DFT results

Formula, Space group, Case, lab value, Functional, Remark, Result
muriate of potash, -, "Oᵢ×, 32 atoms per supercell", "undoped KCl (rock-salt, Fm-3m): band gap 8.5 eV (approximate)", HSE06@PBE, -, calculated largest eigenvalue gap in the neighborhood of the Fermi level 5.274 eV; calculated energy gap between occupied and unoccupied states 5.274 eV
triclinic GeSiN₂O, "P1, triclinic", "Sb_Ge, on 1 of 7 sublattice sites", -, HSE06@PBE, doubtful, calculated largest eigenvalue gap in the neighborhood of the Fermi level 1.789 eV
tetragonal Ga₂AlN₃, "I4̄m2, tetragonal", -, "Ga2AlN3 (alloy, P63mc): band gap 4.09 eV (film, photoluminescence peak)", DFT-PBEsol, -, calculated largest eigenvalue gap in the neighborhood of the Fermi level 2.409 eV; calculated energy gap between occupied and unoccupied states 2.409 eV
Zn3S2Se, Imm2, "Cd substituting for Zn (next to 2 S and 2 Se), 1 in 15", -, DFT-PBE, -, calculated largest eigenvalue gap in the neighborhood of the Fermi level 1.662 eV; calculated energy gap between occupied and unoccupied states 1.662 eV
rhombohedral chromic sulfide, "R3̄, rhombohedral", -, "band gap 0.98 eV (powder, UV-Vis absorption)", DFT-PBEsol, -, calculated largest eigenvalue gap in the neighborhood of the Fermi level 0.237 eV; calculated energy gap between occupied and unoccupied states 0.237 eV
trigonal MgZn₅O₆, "P31m, trigonal", "V_O× (site 2 of 3), 36 atoms per supercell", -, DFT-PBE, -, calculated largest eigenvalue gap in the neighborhood of the Fermi level 1.801 eV; calculated energy gap between occupied and unoccupied states 1.801 eV
orthorhombic Mg₃Zn₅O₈, "Imm2, orthorhombic", -, -, PBE+D3(BJ), -, calculated largest eigenvalue gap in the neighborhood of the Fermi level 1.758 eV; calculated energy gap between occupied and unoccupied states 1.758 eV
Sc4InAl2N7, R3m, -, -, DFT-r2SCAN, -, calculated largest eigenvalue gap in the neighborhood of the Fermi level 1.215 eV; calculated energy gap between occupied and unoccupied states 1.215 eV
orthorhombic ScZnAlO₄, "Imma, orthorhombic", "Zn_Sc×, 28 atoms per supercell", -, PBE0, -, calculated largest eigenvalue gap in the neighborhood of the Fermi level 4.133 eV; calculated energy gap between occupied and unoccupied states 0.000 eV; net spin magnetization integrated over the cell 1 μB; maximum site-projected spin moment 0.132 μB
orthorhombic potassium metaniobate, -, "V_K×, 30 atoms per supercell", -, BLYP, -, calculated largest eigenvalue gap in the neighborhood of the Fermi level 2.168 eV; calculated energy gap between occupied and unoccupied states 0.000 eV
trigonal Cd₂HgS₂Se, "P3m1, trigonal", -, -, DFT-HSE06, -, calculated largest eigenvalue gap in the neighborhood of the Fermi level 1.068 eV; calculated energy gap between occupied and unoccupied states 1.068 eV
fluorite calcium difluoride, -, -, band gap 11.8 eV (indirect), DFT-PBEsol, -, calculated largest eigenvalue gap in the neighborhood of the Fermi level 7.527 eV; calculated energy gap between occupied and unoccupied states 7.527 eV